DFT results

Task: estimate the HSE06 result for Y2ZnGeO6 [R-3].
Answer: formation energy from the elements -2.64 eV per atom

Q: What does LDA give for B3AlP3As [Amm2]?
A: The DOS near E_F (about ±0.2 eV) is 0.059 states/eV per atom.

Task: estimate the MACE-MPA-0 (machine-learned potential) result for CGe2Si5 [P3m1] (+0.75% [11-20]/[1-100] shear strain) (remark: without LO-TO splitting).
Answer: ω_max(Γ) 473 1/cm

Q: What does PBEsol give for Cu2In2SO3 [Cm]?
A: The lowest ω_opt(Γ) (< 0 if imaginary) is 68.15 1/cm.

Task: estimate the PBEsol result for Sc4Al3InO12 [P-1].
Answer: formation energy from the elements -3.12 eV per atom

Q: What does r²SCAN give for MgAgCu2 [I-4m2]?
A: The DOS near E_F (about ±0.2 eV) is 0.285 states/eV per atom, the mean magnitude of the group velocity on the Fermi surface is 11.92 10⁵ m/s, the unscreened plasma energy averaged over polarisation directions is 8.682 eV, the free-carrier plasma energy in the ab plane is 8.551 eV, the bare c-axis plasma frequency ω_p,c is 8.939 eV and the directionally averaged resistivity–mean free path product is 7.948 10⁻¹⁶ Ω m².

Q: What does PBEsol give for vacancy-ordered double perovskite Cs2PdI6?
A: The longitudinal acoustic velocity (polycrystalline average) is 1.917 km s⁻¹, the polycrystalline transverse sound velocity is 1.014 km s⁻¹ and the Θ_D (elastic) is 99.64 K.

Q: What does r2SCAN+D3(BJ) give for Al3As3Si3SeS2 [P31m]?
A: The directional harmonic mean hole mass ⟨1/m_h*⟩⁻¹ is 0.446 m_0, the Γ-point frequency of the computational cell's topmost phonon branch is 509.2 1/cm and the excess enthalpy over a mechanical mixture of P3m1 AlAsSiS and P3m1 AlAsSiSe is -1.757 meV/atom.

Task: estimate the PET-MAD-S 1.6 (machine-learned potential) result for ScLa2Y [I-4m2].
Answer: lowest ω_opt(Γ) (< 0 if imaginary) 19.90 1/cm

Task: estimate the PBEsol result for In2At3 [I4_1/amd].
Answer: volumetric mass density 7.428 g/cm3, average distance from each atom to its closest neighbor 3.386 Å, a-axis lattice constant 6.618 Å, cell length c 17.55 Å and mean In-site bond distance (CN = 11) 3.761 Å

Q: What does LDA give for ScAl2Si2 [P-3m1]?
A: The volume per atom is 17.6 Å³ per atom.

Task: estimate the r²SCAN result for LaGa6Al [P4/mmm].
Answer: room-temperature resistivity 18.8 μΩ cm

Task: estimate the PBEsol+SOC result for TaZnAl2 [I4/mmm].
Answer: DOS near E_F (about ±0.2 eV) 0.395 states/eV per atom and mean magnitude of the group velocity on the Fermi surface 4.708 10⁵ m/s

Task: estimate the r²SCAN result for Sc2CuAgSn2S6 [Cm] (uniaxial strain ∥ [100]: +2%).
Answer: E_strained − E_unstrained 1.085 meV/atom and uniaxial stress (tension positive) 0.797 GPa

Task: estimate the PET-OMat-S (machine-learned potential) result for Rb2PtSe2 [Immm] (under biaxial strain of +1.2% in the (100) plane).
Answer: lowest ω_opt(Γ) (< 0 if imaginary) 43.29 1/cm

Task: estimate the r²SCAN result for MgPbF6 [Fm-3m].
Answer: calculated energy band gap 3.65 eV

Task: estimate the HSE06 result for zinc-blende CoN (at 3 GPa) (remark: without LO-TO splitting).
Answer: ω_max(Γ) 684 1/cm

Q: What does PBEsol give for ordered CdS0.2Te0.8 [Imm2]?
A: The formation energy from the elements is -0.42 eV per atom.

Q: What does r²SCAN give for La5YO9 [P31m]?
A: The lowest ω_opt(Γ) (< 0 if imaginary) is 67.82 1/cm.

Task: estimate the HSE06 result for ZrTa2Ge2Si4 [C222].
Answer: calculated energy band gap 0.00 eV

Task: estimate the r2SCAN+D3(BJ) result for Al4HfTiO10 [Amm2].
Answer: calculated energy band gap 3.61 eV

When unstrained ZnTe (F-43m) is measured, the band gap is 2.39 eV (2 K).
Q: What does RS-DDH give for ZnTe [F-43m] (+4.5% [110]/[001] shear strain)?
A: The calculated lowest direct bandgap is 1.965 eV.

Task: estimate the HSE06 result for Rb4AuCl3 [Pm-3m] (cell parameters taken from K4AuCl3).
Answer: calculated lowest direct bandgap 4.173 eV

Q: What does PBEsol give for SrNiIn3 [Fmm2]?
A: The Γ-point frequency of the computational cell's topmost phonon branch is 225.6 1/cm.